DFT results

At the optB88-vdW level, monoclinic W4SeTe7 (Cm, no. 8) (+1.6% uniaxial strain along [001]) shows a computed band-gap energy of 0.71 eV.
At the LDA (VWN) level, orthorhombic LaAg4Zn (Cmmm, no. 65) shows a computed band-gap energy of 0.00 eV.
Experiment gives LiGaSe2 (I-42d) a band gap of 3.4 eV (powder, optical band gap). At the CAM-B3LYP+SOC level, chalcopyrite lithium gallium diselenide shows a computed band-gap energy of 5.63 eV.
According to LDA, cubic BaMg (Fd-3m, no. 227) has a computed band-gap energy of 0.00 eV.
According to HSE06, monoclinic InAlO2 (Cm, no. 8) has a computed band-gap energy of 0.92 eV.
At the PBEsol level, Rb2PdOSe (Imm2) (+1.8% shear strain between [010] and [001]) shows a computed band-gap energy of 0.90 eV.
At the HSE06 level, trigonal Cd2Zn4S3Se3 (P3m1, no. 156) (+1% biaxial strain in the (10-10) plane) shows a computed band-gap energy of 1.62 eV.
When unstrained LaNbO4 (monoclinic fergusonite, C2/c) is measured, the band gap is 4.35 eV (powder, UV-vis diffuse reflectance). At the GW (G₀W₀@HSE06) level, LaNbO4 (I41/a) (-1.5% uniaxial strain along [001]) shows a computed band-gap energy of 6.44 eV.
At the PBEsol+SOC level, cubic HfFeIrZn (F-43m, no. 216) (on the lattice of TiFeIrZn) shows a computed band-gap energy of 0.00 eV.
As measured, PdSe2 (layered pentagonal, Pbca) at ambient pressure has a band gap of 0.5 eV (optical transmission and reflection). At the HSE06 level, PdSe2 (Pa-3) (at 4 GPa) shows a computed band-gap energy of 0.00 eV.
According to vdW-DF-cx, trigonal WMoN2 (P3m1, no. 156) has a computed band-gap energy of 0.00 eV.
Experiment gives MgTiO3 (R-3) a band gap of 3.7 eV (geikielite). According to HSE06, geikielite (MgTiO3) (R-3) has a computed band-gap energy of 5.24 eV.
At the HSE06 level, Sr2ZnSbAs (Cmc21) shows a computed band-gap energy of 0.72 eV.
At the HSE06 level, Ca4NBiTe (Cmcm) shows a computed band-gap energy of 1.33 eV.
According to DSH, Zn3CdO2S2 (C2) has a computed band-gap energy of 2.69 eV.
According to SG4, tetragonal Hf2ZrRh (P4/mmm, no. 123) (-0.8% uniaxial strain along [110]) has a computed band-gap energy of 0.00 eV.